Formula & Space group & System & Theory & Remark & Result & observed \\
\hline
V$_{2}$TiWSi$_{4}$ & Pmm2, no. 25 & biaxial ε$_{∥}$ = -2.25%, (100) plane & r2SCAN & - & DOS within ~0.2 eV of E$_{F}$ 0.453 states/eV per atom & - \\
silver aluminum sulfide & P3m1, no. 156 & uniaxial [1$\bar{1}$00] strain of +2% & PBEsol & without LO-TO splitting & highest optical phonon frequency at Γ 439 cm⁻¹ & - \\
ReZrS$_{4}$ & P$\bar{6}$m2, no. 187 & - & PET-OMAD-S (machine-learned potential) & doubtful: it includes the strain energy of another functional's geometry & E$_{f}$ -0.85 eV per atom & - \\
W$_{5}$Ti$_{2}$ & Fmmm, no. 69 & uniaxial [100] strain of +1% & PBEsol & - & largest W–ligand distance in the first coordination shell 2.744 Å; average transverse strain -0.289 % & - \\
Mo$_{2}$W$_{2}$Ta & Cm, no. 8 & - & PBE & - & DOS within ~0.2 eV of E$_{F}$ 0.423 states/eV per atom & - \\
MoWO5 & I4mm & at 10 GPa & CHGNet 0.3.0 (machine-learned potential) & doubtful: it relaxed to a cell whose proportions differ from the given one's by over 8% & volume 15.6 A^3/atom & - \\
Nb$_{2}$TaVN$_{4}$ & R$\bar{3}$m, no. 166 & - & PBEsol & - & DOS within ~0.2 eV of E$_{F}$ 0.581 states/eV per atom & - \\
Co$_{6}$WTa & P4/mmm, no. 123 & biaxial ε$_{∥}$ = -0.8%, (001) plane & PBEsol & - & volume 11.3 A^3/atom & - \\
BiPt$_{2}$ & P4/nmm, no. 129 & - & AM05 & - & DOS within ~0.2 eV of E$_{F}$ 0.513 states/eV per atom & - \\
Cs3CdBr5 & I4/mcm & on the lattice of Cs3ZnBr5 & PBEsol & - & calculated band gap 3.12 eV & - \\
NiFeB$_{2}$ & Amm2, no. 38 & +1% biaxial strain parallel to (001), zero out-of-plane strain & LDA & - & magnetic moment 0.27 μ_B/atom & - \\
ordered In$_{0.5}$Al$_{0.5}$P$_{0.5}$As$_{0.5}$ & Pmm2, no. 25 & uniaxial [100] strain of +1% & PBEsol & - & reciprocal of the direction-averaged inverse hole effective mass 0.177 m_e; ΔE vs. the undeformed cell 0.689 meV atom⁻¹; stress along the uniaxial loading direction (positive for tension) 0.933 GPa & - \\
Al$_{2}$FeLaO$_{6}$ & Fm$\bar{3}$m, no. 225 & - & RPBE & not the ground state & largest atomic spin magnetic moment 3.698 μB & - \\
perovskite cesium cadmium fluoride & - & applied [001]–[110] shear of +2.4% & PBE & - & ΔE vs. the undeformed cell 0.692 meV atom⁻¹; shear stress σ$_{s}$ 0.488 GPa & - \\
ordered GaP$_{0.375}$As$_{0.625}$ & P2, no. 3 & uniaxial [100] strain of -0.75% & MS2 & - & calculated smallest direct gap 1.405 eV & - \\
Ti$_{2}$LuNaO$_{6}$ & Amm2, no. 38 & - & HSE06 & - & calculated smallest direct gap 4.503 eV & - \\
TiPbS$_{3}$ & R3m, no. 160 & uniaxial [11$\bar{2}$0] strain of +2% & rev-vdW-DF2 & - & calculated band gap 0.00 eV & - \\
VPO5 & C2/m & +1.5% shear strain between [010] and [100] & HSE06 & - & calculated band gap 3.28 eV & - \\
strontium titanate & Imma, no. 74 & -2.4% biaxial strain parallel to (001), zero out-of-plane strain & MACE-MPA-0 (machine-learned potential) & - & ΔE vs. the undeformed cell 18.68 meV atom⁻¹; average in-plane stress (tensile positive) -10.66 GPa & - \\
ordered Ba$_{0.5}$Ca$_{0.5}$TiO$_{3}$ & Amm2, no. 38 & - & PBE & doubtful: it includes the strain energy of another functional's geometry & E$_{f}$ -3.06 eV per atom & - \\
CdGeO$_{2}$ & Pnma, no. 62 & - & LDA & - & reciprocal of the direction-averaged inverse hole effective mass 1.143 m_e & - \\
Al$_{3}$As$_{2}$Sb & Cm, no. 8 & - & r2SCAN & doubtful & electron effective mass 0.33 m_e & - \\
Al$_{5}$InP$_{6}$ & Cm, no. 8 & under uniaxial strain of -3% in the [010] direction, other dimensions fixed & PBE & - & calculated band gap 1.52 eV & - \\
SnTiPbSrO$_{6}$ & Pmm2, no. 25 & biaxial ε$_{∥}$ = +3%, (001) plane & MACE-MPA-0 (machine-learned potential) & - & volume 13.9 A^3/atom & - \\
Pb2CaFeO4 & Pmmm & - & PBE & - & magnetic moment 0.41 μ_B/atom & - \\
PdPtSbPb & P3m1 & - & revTPSS & doubtful: it includes the strain energy of another functional's geometry & E$_{f}$ -0.30 eV per atom & - \\
Al$_{3}$Ga$_{2}$NP$_{4}$ & Cm, no. 8 & biaxial ε$_{∥}$ = -0.5%, (100) plane & PBEsol & - & cell parameter a 12.31 Å; b-axis length 3.687 Å; c-axis lattice parameter 9.059 Å; density 3.345 g/cm³; average nearest-neighbor distance ⟨d$_{NN}$⟩ 2.181 Å; minimum first-shell coordination distance d$_{min}$ of N 1.916 Å & - \\
ordered Zn$_{0.5}$Hg$_{0.5}$Se$_{0.75}$Te$_{0.25}$ & Pm, no. 6 & under 8 GPa & PBEsol & - & electron effective mass 0.13 m_e & - \\
Mg$_{3}$PCl$_{3}$ & Pm$\bar{3}$m, no. 221 & - & PBEsol & - & min. optical phonon freq. at Γ (imag. as negative) 87.49 cm⁻¹; average ε$_{∞}$ 4.587; mean long-wavelength refractive index 2.142; extraordinary minus ordinary refractive index 0.000 & - \\
cubic CsO$_{4}$Cl & - & biaxial ε$_{∥}$ = +3.6%, (111) plane & SevenNet-l3i5 (machine-learned potential) & - & volume 22.7 A^3/atom & unstrained CsO4Cl (F-43m): volume 21.01 Å³/atom (diffraction) \\
YCs$_{2}$AsSe & P$\bar{6}$m2, no. 187 & biaxial ε$_{∥}$ = -1%, (0001) plane & SevenNet-l3i5+D3(BJ) (machine-learned potential) & - & volume 43.5 A^3/atom & - \\
CuSrOSe & Cmcm, no. 63 & - & MACE-MPA-0 (machine-learned potential) & without LO-TO splitting & highest optical phonon frequency at Γ 477 cm⁻¹ & - \\